Simulation summary

When AgAlP2Se5S (space group P1) is calculated with rVV10, the bulk modulus is 32 GPa.
We ran r²SCAN on FeF4 (space group Cmmm) (uniaxial [100] strain of -0.75%) (remark: not the ground state) and found that its computed band gap is 0.9 eV.
We ran optPBE-vdW on Nb2SiGeSe2 (space group P-4m2) and found that its density of states within about 0.4 eV of the Fermi level is 0.469 states/eV per atom.
We ran PBEsol on Sc2SeTe (space group R3m) and found that its energy of formation is -1.4 eV/atom.
When Ba5Ta4O15 (space group P-3m1) (uniaxial [1-100] strain of -1.6%) is calculated with r²SCAN, the volume is 14 Å³/atom. Experimentally, unstrained Ba5Ta4O15 (P-3m1) has a volume of 14.23 Å³/atom (diffraction).
We ran HSE06 on VCuPd2 (space group P4/mmm) and found that its computed band gap is 0.0 eV.
We ran HSE06 on Ti2CuGe (space group P4/mmm) and found that its volume is 15 Å³/atom.
We ran LDA on Sc2GeTe (space group R3m) and found that its volume is 22 Å³/atom.
We ran PET-OMat-S (machine-learned potential) on Sc2AlGaN4 (space group C2/m) and found that its bulk modulus is 203 GPa.
When Cd2HgS2Se (space group P1) is calculated with LDA (remark: doubtful: it includes the strain energy of another functional's geometry), the energy of mixing from Hg3S2Se and Cd3S2Se in the C2 structure is 9.763 meV/atom.
We ran r²SCAN on Mg2Cu2AsP (space group Imma) and found that its energy of formation is -0.5 eV/atom.
When SrCa2F6 (space group P-31m) (+0.8% biaxial strain parallel to (0001)) is calculated with r²SCAN, the volume is 17 Å³/atom.
When thortveitite-type Sc2Si2O7 (-1.2% biaxial strain parallel to (001)) is calculated with PBEsol, the lowest optical phonon at the zone centre (negative if imaginary) is 138.2 cm⁻¹, the mean electronic relative permittivity is 3.595 and the long-wavelength refractive index (mean over directions) is 1.896. In the lab, unstrained Sc2Si2O7 (thortveitite, C2/m) shows a refractive index of 1.793 (single crystal, at 589 nm, middle principal value).
We ran MS-PBEl on PtRh2Cu (space group Cmmm) and found that its density of states within about 0.2 eV of the Fermi level is 1.471 states/eV per atom and its mean Fermi velocity is 3.120 10⁵ m/s.
When Ti6Nb2VZn3 (space group Cmmm) (-2.4% biaxial strain parallel to (001)) is calculated with PBEsol, the density of states within about 0.4 eV of the Fermi level is 1.237 states/eV per atom, the energy relative to the unstrained cell is 8.750 meV/atom and the mean in-plane stress, positive in tension is -3.962 GPa.
When TiWSi4 (space group F222) is calculated with LDA, the volume is 13 Å³/atom.
We ran optB88-vdW on FeNi3B2 (space group Fmm2) (remark: not the ground state) and found that its density of states within about 0.2 eV of the Fermi level is 0.791 states/eV per atom, its spin polarisation near the Fermi level is -28.67 % and its largest spin moment on one atom is 1.946 μB.
When LaNiCuZn (space group R3m) is calculated with PET-OMat-S (machine-learned potential), the shear modulus (Hill average) is 25.57 GPa, the Young's modulus (Hill average) is 68.34 GPa, the elastic constant C11 is 125.0 GPa, the elastic constant C12 is 58.70 GPa, the elastic constant C13 is 47.60 GPa and the elastic constant C33 is 84.85 GPa.
We ran r²SCAN on Ba3Bi2 (space group P-3m1) and found that its volume is 47 Å³/atom.
When Ga2Al4P3Bi3 (space group P-4m2) is calculated with LDA, the energy of formation is -0.2 eV/atom.
We ran rVV10 on InSbGeSe4 (space group R3m) and found that its energy of formation is -0.3 eV/atom.
When SrAl2Si2O8 (space group P-3) is calculated with HSE06, the volume is 14 Å³/atom.
When Li4CuPBrCl (space group Imm2) is calculated with GW (G0W0 from r2SCAN), the computed band gap is 2.2 eV.
When Zn2SnSe2S2 (space group C2) is calculated with GW (G0W0 from HSE06), the computed band gap is 2.9 eV.